Simulation summary

Calculations on tetragonal Ag$_2$CdGeSe$_4$ (I$\bar{4}$2m) with DFT-r2SCAN (remark: without LO-TO splitting) yield a highest-frequency Γ mode without LO–TO splitting of 267 cm-1.
Calculations on a nanosheet of ordered In$_{0.5}$Ga$_{0.5}$Se (+1.5% biaxial strain in its plane) with MACE-MPA-0 (machine-learned potential) (remark: without LO-TO splitting) yield a highest-frequency Γ mode without LO–TO splitting of 243 cm-1.
Calculations on a nanosheet of PbTe with PET-MAD-S 1.6 (machine-learned potential) (remark: without LO-TO splitting) yield a highest-frequency Γ mode without LO–TO splitting of 135 cm-1.
With PET-MAD-S 1.6 (machine-learned potential), we obtain for tetragonal ordered TlCl$_{0.5}$Br$_{0.5}$ (P4mm) (remark: without LO-TO splitting) a highest-frequency Γ mode without LO–TO splitting of 156 cm-1.
Calculations on trigonal HgMg$_2$SeTe$_2$ (P3m1) with PET-OMAD-S+D3(BJ) (machine-learned potential) (remark: without LO-TO splitting) yield a highest-frequency Γ mode without LO–TO splitting of 297 cm-1.
Calculations on cubic Cl$_8$HgLi$_6$ (Fm$\bar{3}$m) with DFT-PBE (remark: without LO-TO splitting) yield a highest-frequency Γ mode without LO–TO splitting of 390 cm-1.
With DFT (LDA), we obtain for Hg2SeTe (P-4m2) (-1.5% uniaxial strain along [001]) (remark: without LO-TO splitting) a highest-frequency Γ mode without LO–TO splitting of 160 cm-1.
With MEAM (force field), we obtain for monoclinic CoMnNi$_6$ (C2/m) (remark: without LO-TO splitting) a highest-frequency Γ mode without LO–TO splitting of 309 cm-1.
Calculations on monoclinic GeNa$_2$O$_2$ (C2/c) with MACE-MPA-0 (machine-learned potential) (remark: without LO-TO splitting) yield a highest-frequency Γ mode without LO–TO splitting of 499 cm-1.
Experiment gives Si0.5Ge0.5 (diamond-type random alloy, Fd-3m) a highest zone-centre phonon of 490 cm⁻¹ (film, 300 K, Raman scattering). Calculations on zinc-blende Si$_{0.5}$Ge$_{0.5}$ with SevenNet-0 (machine-learned potential) (remark: without LO-TO splitting) yield a highest-frequency Γ mode without LO–TO splitting of 331 cm-1.
With DFT-PBEsol, we obtain for rhombohedral CGa$_2$S (R3m) (+2% uniaxial strain along [0001]) (remark: without LO-TO splitting) a highest-frequency Γ mode without LO–TO splitting of 623 cm-1.
With revPBE, we obtain for a sheet of MoSe2 (remark: without LO-TO splitting) a highest-frequency Γ mode without LO–TO splitting of 331 cm-1.
With DFT-PBEsol, we obtain for CsCl-type CdLa (Pm-3m) (remark: without LO-TO splitting) a highest-frequency Γ mode without LO–TO splitting of 103 cm-1.
With DFT (LDA), we obtain for a nanosheet of BrNZn$_2$ (remark: without LO-TO splitting) a highest-frequency Γ mode without LO–TO splitting of 643 cm-1.
Calculations on orthorhombic AlAs$_2$Ga$_2$P (Imm2) with PET-OMat-S (machine-learned potential) (remark: without LO-TO splitting) yield a highest-frequency Γ mode without LO–TO splitting of 403 cm-1.
Calculations on orthorhombic LaNaO$_6$Zr$_2$ (Pmm2) with SevenNet-0 (machine-learned potential) (remark: without LO-TO splitting) yield a highest-frequency Γ mode without LO–TO splitting of 738 cm-1.